First-principles data

crystal	space group	system	method	cell volume per atom [Å^3/atom]	observed
BiAgBa	P6_3/mmc	at 0.5 GPa	optB86b-vdW	32	BiAgBa (P63/mmc) at ambient pressure: volume = 32.39 Å³/atom (diffraction)
Co6NbTa	P4/mmm	+1.6% biaxial strain in the (001) plane	MACE-MPA-0 (machine-learned potential)	12	-
YN	P6_3/mmc	-	PET-MAD-S 1.6 (machine-learned potential)	17	YN (Fm-3m): volume = 14.65 Å³/atom (diffraction)
half-Heusler NiTiSi	-	-	PET-OMat-S (machine-learned potential)	14	NiTiSi (Pnma): volume = 13.19 Å³/atom (diffraction)
wurtzite MgSe	P63mc	-	PET-OMAD-S+D3(BJ) (machine-learned potential)	25	-
InGa3PAs3	Pm	-1.5% uniaxial strain along [010]	MACE-MPA-0+D3(BJ) (machine-learned potential)	23	-
SnInAg6	P4/mmm	+1.5% biaxial strain in the (001) plane	DFT (LDA)	17	-
NbTaLi2O6	R3	-2% biaxial strain in the (0001) plane	DFT-PBEsol	10	-
Ta8C5	R-3m	-	SevenNet-l3i5 (machine-learned potential)	13	-
Sn3HfO6	P4/mmm	at 2 GPa	MACE-MPA-0 (machine-learned potential)	14	-
V3TaC4	P-6m2	-	DFT (LDA)	11	-
CuPt2Fe	Pmmm	-2% uniaxial strain along [010]	EAM (force field)	13	-
TlInAsI	Fmmm	-	DFT (LDA)	29	-
SrRu2As2	I4/mmm	-2% uniaxial strain along [100]	DFT (LDA)	19	-
La4As3	I-43d	-	PET-OMat-S (machine-learned potential)	28	-
Ti	Im-3m	-	DFT-PBE	17	volume = 17.68 Å³/atom (298 K, diffraction)